r2SCAN meta-GGA gives tetragonal MgLaYO4 [I4mm, No. 107] (under 4 GPa pressure) (remark: doubtful) a hole mass (harmonic mean over directions) of 1.718 m_e.
DFT (PBEsol) gives monoclinic TaZrW2 [P2/m, No. 10] a lowest optical phonon at the zone centre (negative if imaginary) of 118.7 cm⁻¹.
HSE06@PBE predicts that orthorhombic MgZn2Se3 [Imm2, No. 44] (+4.5% uniaxial strain parallel to [001]) has a computed smallest direct gap of 2.530 eV.
r2SCAN meta-GGA gives a free-standing 2D crystal of MoW3Se6Te2 (remark: doubtful) an ionization potential of 4.9 eV.
r2SCAN meta-GGA predicts that cubic SbFe3F12 [Im-3m, No. 229] has a net magnetic moment of 0.3 μB per atom.
PET-OMat-S (machine-learned potential) gives daubréelite (iron chromium sulfide) (under 4 GPa pressure) a volume of 17 Å³ per atom. As measured, FeCr2S4 (Fd-3m) at ambient pressure has a volume of 17.85 Å³/atom (diffraction).
HSE06 hybrid DFT gives a free-standing 2D crystal of ScGe2SbS5 (-2% uniaxial strain along the shortest lattice vector) (remark: doubtful) an electron affinity of 5.6 eV.
HSE06 hybrid DFT predicts that a free-standing 2D crystal of TiSnS4 (under an in-plane biaxial strain of +1%) has a computed band gap of 0.9 eV.
DFT (PBEsol) gives MnSbSe2I [C2/m] (spins ferromagnetic) a net magnetic moment of 1.0 μB per atom.
HSE06@PBE gives tetragonal Sr2ZrSnO6 [P4/m, No. 83] ((110) biaxial strain, ε = -1%) a computed smallest direct gap of 5.817 eV.
DFT (PBEsol) predicts that half-Heusler zirconium nickel tin [F-43m, No. 216] ((001) in-plane biaxial strain of +2%, no out-of-plane cell relaxation) has a mean distance to the nearest neighbour of 2.664 Å, a shortest distance from Sn to its first shell of neighbours of 2.664 Å and a longest distance from Sn to its first shell of neighbours of 2.664 Å.
PET-OMat-S (machine-learned potential) gives trigonal Te [P3121] (+2% biaxial strain in the (0001) plane, other dimensions held) a lowest optical phonon at the zone centre (negative if imaginary) of 71.90 cm⁻¹.